Crystal  Space group  Case  expt.  Theory  Remark  Result
HfZrN2O  Cm  -  -  MACE-MPA-0+D3(BJ) (machine-learned potential)  -  vt (polycrystal) 3.021 km s⁻¹; Debye temperature from elastic wave velocities 440.8 K
ZrPtSe4  P2/m  -  -  PET-MAD-S 1.6+D3(BJ) (machine-learned potential)  -  atomic volume 23.3 Å³/atom
TiPtSi2  Pmn21  -  -  DFT-PBE  -  lattice parameter along the a axis 4.045 Å; b lattice parameter 5.654 Å; lattice parameter c 5.112 Å; density 8.495 g/cm³; average nearest-neighbour interatomic distance 2.564 Å; min. internuclear distance 2.541 Å
ordered Ta0.25Nb0.75N  C2  -  -  DFT-PBE  -  atomic volume 10.9 Å³/atom
ZnCdP2O7  C2  -  -  DFT-PBE  -  conduction-band effective mass 0.41 m₀
Li2ClF (110) surface  P4/mmm  11.9 Å thin film  -  DFT-PBE  doubtful: the cells may differ in a second way, such as a distortion that only some of them made, so their differences needn't come from the stated change  conduction band minimum below the vacuum level 1.21 eV
L21 VCo2Sn (110) surface  -  4.3 Å thin film  -  DFT-r2SCAN  doubtful  work function φ 4.43 eV
MgFe2O4  Fd-3m  -  ordered moment = 3.89 μB (spinel, for Fe, Fe3+ on tetrahedral A site, 14 mol% Mg on A sites, neutron diffraction)  PBEsol+U  not the ground state  largest on-site spin moment 4.314 Bohr magnetons
tetragonal SrTiO3  I4/mcm  (100) surface, 8.3 Å film  -  DFT-PBE  -  average nearest-neighbour interatomic distance 2.010 Å; film thickness (nucleus to nucleus) 7.602 Å; min. internuclear distance 1.762 Å
ordered Ta0.5Nb0.5N  Imm2  O-for-N substitution (next to 4 Nb and 2 Ta), 1 of 16 replaced  -  DFT-r2SCAN  -  lattice parameter along the a axis 2.944 Å; b lattice parameter 11.54 Å; lattice parameter c 5.100 Å; ⟨d⟩ from the doped site to its 6 NNs 2.248 Å; relative change in mean atomic volume 0.097 %
ordered WSe0.25S1.75  -  neutral vacancy on the S sublattice (site 3 of 3) in a sheet, 36 atoms/cell  -  DFT (LDA)  doubtful  IP 5.98 eV
PdNi3Si4  P21/m  (010) surface, 5.1 Å film  -  DFT-PBE  -  density of electronic states g(E) within roughly 0.2 eV on either side of the Fermi level 0.482 states/eV per atom
InGaSe2  -  sheet  -  PBE+D3(BJ)  doubtful  conduction band minimum below the vacuum level 4.05 eV
AgAl (10-11) surface  R-3m  10.2 Å thin film  -  DFT-PBE  -  work function φ 4.00 eV
chalcopyrite ZnSnAs2 (110) surface  I-42d  8.3 Å thin film  -  DFT-PBE  -  conduction band minimum below the vacuum level 4.39 eV
MnSnH3  Cmcm  2D sheet, 2-layer-thick film  -  PBE+D3(BJ)  doubtful  vertical height h between the lowest and highest atoms 12.60 Å; average spacing between adjacent layers 7.087 Å
AlP  I-4m2  neutral vacancy on the Al sublattice, -2% biaxial (001) strain, 32-atom supercell, Al-rich conditions  -  PBE+D3(BJ)  doubtful: it includes the strain energy of another functional's geometry  energy of formation 5.21 eV
ordered Si0.75Ge0.25O2  P2  -  -  DFT-r2SCAN  -  atomic volume 8.0 Å³/atom
NaLiTi2O4  C2/m  -  -  DFT-PBEsol  -  density of electronic states g(E) within roughly 0.4 eV on either side of the Fermi level 0.468 states/eV per atom
In2Ga2SbP3  Cmm2  -  -  DFT-PBE  -  bulk modulus B0 57 GPa
KAgSb2S4  C2  (100) surface, 17.1 Å film  -  PBE+D3  doubtful: it includes the strain energy of another functional's geometry  surface formation energy 0.18 J m-2
rock-salt InN  Fm-3m  neutral N self-interstitial, supercell of 32 atoms, under nitrogen-rich conditions  -  DFT-PBE  doubtful: it includes the strain energy of another functional's geometry  energy of formation 3.43 eV
Pt3Se4Te2  P-3m1  -  -  PBE+D3(BJ)  -  lattice parameter along the a axis 3.875 Å; lattice parameter c 14.69 Å
PdTe2 (111) surface  Pa-3  11.4 Å thin film  bulk PdTe2 (P-3m1): band gap = 0 eV (a metal, no gap)  DFT-HSE06  -  calculated energy gap 0.00 eV